Simulation summary

P$_{\mathrm{i}}$ diffusion in ZrSiO$_4$ (I4$_1$/amd, #141) (zircon-type, net charge +5) was studied in DFT (r2SCAN) (remark: r2SCAN's barrier changed by -0.30 eV from the smaller supercell to the larger, so it may not be converged in the cell's size; In r2SCAN a form with the displaced host atom further from the guest, or the host further rearranged, lies up to 0.6 eV below the lowest compact form), where its migration barrier (along [0 0 1]) equals 1.52 eV and its upper bound on the migration barrier (in all three dimensions) equals 1.61 eV.
Within DFT (r2SCAN), a Ba$_4$InIr$_3$O$_{12}$(110) slab (C2/m, #12) (a half layer of In termination above Ba, O, 2 O, BaO and 2 O) is found to have a tensile surface stress averaged over directions of 0.6 N/m.
Within r²SCAN+rVV10 with HSE06 band edges, a Li$_{\mathrm{Cd}}$ center in ordered Mg$_{0.4}$Cd$_{0.6}$Te$_{0.2}$S$_{0.8}$ (I$\bar{4}$m2, #119) (on the 2a site, fractional coordinates 0, 0, 0) is found to have a transition level above valence band (0/-1) of 0.11 eV and a transition level below conduction band (0/-1) of 1.66 eV.
The (110) surface of Ca3Al2As4 (C2/c) (ending in As over Al, from the bulk band edges) was studied in DFT (r2SCAN), where its electron affinity equals 2.5 eV.
Within r²SCAN+rVV10, a Bi$_3$SeS$_3$(100) slab (P2$_1$/m, #11) (Bi termination above 2 S) is found to have a surface energy of 0.2 J/m².
Within DFT (r2SCAN), an ordered ZnTe$_{0.2}$Se$_{0.8}$(100) slab (I$\bar{4}$m2, #119) (Zn$_5$TeSe$_4$ termination above Zn$_5$TeSe$_4$, from the bulk band edges) is found to have an ionization potential of 5.6 eV.
ScSe (Cmcm) was studied in r²SCAN+rVV10, where its layer thickness between outermost nuclei equals 3.41 Å, its layer spacing in the crystal equals 6.54 Å and its shortest contact between layers equals 3.71 Å.
a PrO(110) slab (Fm$\bar{3}$m, #225) (a half layer of PrO termination above PrO) was studied in DFT (r2SCAN), where its tensile surface stress averaged over directions equals 1.2 N/m.
Within hybrid DFT (HSE06), a nearest-neighbor Cl$_{\mathrm{O}}$–Sc$_{\mathrm{Zr}}$ pair in monoclinic ZrO$_2$ (P2$_1$/c, #14) is found to have a binding energy (positive if they attract) (Fermi level at mid-gap) of 0.71 eV, a binding energy (positive if they attract) (Fermi level at the conduction band's bottom) of 0.46 eV and a binding energy (positive if they attract) (between neutral defects) of 4.98 eV.
Within DFT (r2SCAN), the (010) surface of Bi2OS2 (Cmc21) (ending in S over Bi) is found to have a calculated gap at face of 1.28 eV.
Within DFT (r2SCAN), a Zn$_{\mathrm{Y}}$ center in cubic Y$_2$O$_3$ is found to have a transition level above valence band (0/-1) of 0.45 eV.
Within r²SCAN+rVV10 with HSE06 band edges, a F$_{\mathrm{Te}}$ center in rhombohedral GeTe (Δμ at the growth limit of lowest defect ΔH$_f$) is found to have a formation energy with Fermi level at valence band top (charge +1) of 1.25 eV and a formation energy with Fermi level at valence band top (charge -1) of 2.38 eV.
Within hybrid DFT (HSE06), a C$_{\mathrm{N}}$ center in La$_5$O$_2$NS$_4$ (C2/m, #12) (remark: further charges may be stable) is found to have a transition level above valence band (+3/+2) of 1.32 eV, a transition level below conduction band (+3/+2) of 0.95 eV, a transition level above valence band (+2/+1) of 1.57 eV, a transition level below conduction band (+2/+1) of 0.71 eV, a transition level above valence band (+1/-1) of 1.71 eV and a transition level below conduction band (+1/-1) of 0.56 eV.
A V$_{\mathrm{Se}}$[0] center in rock-salt PbSe (Fm$\bar{3}$m, #225) (Se-rich limit) was studied in r²SCAN+rVV10, where its change of net moment equals 0.0 μB.
Within DFT (r2SCAN), a Zn$_4$P$_6$N$_{12}$Se(211) slab (I$\bar{4}$3m, #217) (a half layer of N termination above N) is found to have a work function of 6.0 eV.
Interstitial F in h-BN (P63/mmc) was studied in DD-RSH-CAM (remark: further charges may be stable), where its transition level above valence band (0/-1) equals 1.58 eV and its transition level below conduction band (0/-1) equals 5.16 eV.
a LiMg$_4$Os$_2$H$_{13}$(10$\bar{1}$1) slab (P6$_3$/mmc, #194) (MgH termination above MgH$_3$) was studied in DFT (r2SCAN), where its surface energy equals 0.9 J/m².
Within hybrid DFT (HSE06), a Cl$_{\mathrm{S}}$ center in Y$_2$OS$_2$ (P2$_1$/c, #14) (on the 4e position, fractional coordinates 0.18, 0.63, 0.58) is found to have a transition level above valence band (+1/0) of 3.48 eV and a transition level below conduction band (+1/0) of 0.10 eV.
In the lab, Ce2Pd2Pb (P4/mbm) shows a volume of 24.20 Å³/atom (diffraction). Within DFT (r2SCAN), Ce2Pd2Pb (P4/mbm) is found to have a volume of 24 Å³ per atom.
A H$_{\mathrm{i}}$ center in Cd$_3$BeS$_4$ (I$\bar{4}$2m, #121) was studied in hybrid DFT (HSE06), where its transition level above valence band (+1/-1) equals 2.21 eV and its transition level below conduction band (+1/-1) equals 0.50 eV.
Within DFT (r2SCAN), a random alloy of Zr0.5Lu0.5Ge2 (Cmcm) is found to have a volume of 19 Å³ per atom.
Within hybrid DFT (HSE06), a nearest-neighbor As$_{\mathrm{Ge}}$–O$_{\mathrm{i}}$ pair in Ge is found to have a binding energy (positive if they attract) (As_Ge(+1) + O_i(0) → As_Ge–O_i(+1)) of 0.16 eV.
Within hybrid DFT (HSE06), the (10-11) surface of RbGdSe2 (R-3m) (ending in half a plane of Rb over Se, from the bulk band edges) is found to have an electron affinity of 2.0 eV.
Within r²SCAN+rVV10, a La$_2$Bi(101) slab (I4/mmm, #139) (a half layer of La termination above La and Bi) is found to have a surface energy of 1.0 J/m².